Q: What does PBE give for monoclinic Ga4P2AsSb (Pm)?
A: The density is 4.690 g/cm³, the mean distance to the nearest neighbour is 2.435 Å, the lattice constant a is 7.041 Å, the lattice constant b is 4.062 Å, the lattice constant c is 7.051 Å and the β of the conventional cell is 109.3 °.

Q: What does PBEsol give for ZnGaAlO4 (Imma) (+0.5% biaxial strain in the (001) plane)?
A: The mean electron effective mass is 0.29 electron masses.

Task: estimate the PBEsol result for Pd4GePb (P-6m2).
Answer: formation energy -0.28 eV per atom

Task: estimate the PBEsol result for monoclinic Na2CO3 (under biaxial strain of -1% in the (010) plane).
Answer: energy relative to the unstrained cell 0.849 meV/atom and mean in-plane stress, positive in tension -0.936 GPa

Q: What does r2SCAN give for SnSiO4 (P21) (remark: doubtful)?
A: The hole mass (harmonic mean over directions) is 4.870 m_e.

Q: What does vdW-DF-C09 give for face-centered cubic Al?
A: The volume is 16.6 Å³ per atom.
In the lab, Al (Fm-3m) shows a volume of 16.41 Å³/atom (diffraction).

Q: What does LDA give for monoclinic K2SnGeCl6 (Pm) (under biaxial strain of +0.75% in the (100) plane)?
A: The theoretical band gap is 2.99 eV.

Q: What does PBEsol give for orthorhombic GeO2 (C222_1) (under biaxial strain of -1% in the (001) plane)?
A: The energy relative to the unstrained cell is 0.946 meV/atom and the mean in-plane stress, positive in tension is -0.631 GPa.

Q: What does PBE give for monoclinic GeCSe4 (Cc) (under +2.25% shear between [100] and [010])?
A: The energy relative to the unstrained cell is 0.603 meV/atom and the shear stress is 0.311 GPa.

Q: What does PET-OMat-S (machine-learned potential) give for trigonal Ta2V3CN4 (P3m1)?
A: The volume is 9.7 Å³ per atom.

Task: estimate the r2SCAN result for hcp Hf (remark: without LO-TO splitting).
Answer: highest zone-center phonon frequency 93 cm⁻¹

Q: What does PBEsol give for B2 CuZr?
A: The lattice constant a is 3.222 Å, the density is 7.682 g/cm³ and the mean distance to the nearest neighbour is 2.790 Å.
When it is measured, a = 3.262 Å (experimental value quoted from Pearson's handbook). When CuZr (amorphous) is measured, the density is 7.404 g/cm³.

Q: What does PET-OMat-S (machine-learned potential) give for monoclinic Cd4SeSTe2 (Pm) (under biaxial strain of -1.2% in the (001) plane)?
A: The energy relative to the unstrained cell is 1.747 meV/atom and the mean in-plane stress, positive in tension is -0.731 GPa.

Task: estimate the r2SCAN result for Na2TaNbO6 (R3) (+1% biaxial strain in the (0001) plane).
Answer: lattice constant a 5.536 Å, lattice constant c 13.59 Å, density 5.741 g/cm³, mean distance to the nearest neighbour 2.019 Å, shortest distance from Na to its first shell of neighbours 2.422 Å and longest distance from Na to its first shell of neighbours 2.591 Å

Task: estimate the PET-MAD-S 1.6+D3(BJ) (machine-learned potential) result for rhombohedral Bi2S3 (R-3m) (under biaxial strain of -1.5% in the (0001) plane).
Answer: energy relative to the unstrained cell 3.408 meV/atom and mean in-plane stress, positive in tension -1.392 GPa

Q: What does RPBE give for W3Ta (P2/m) (remark: doubtful: it includes the strain energy of another functional's geometry)?
A: The formation energy is -0.07 eV per atom.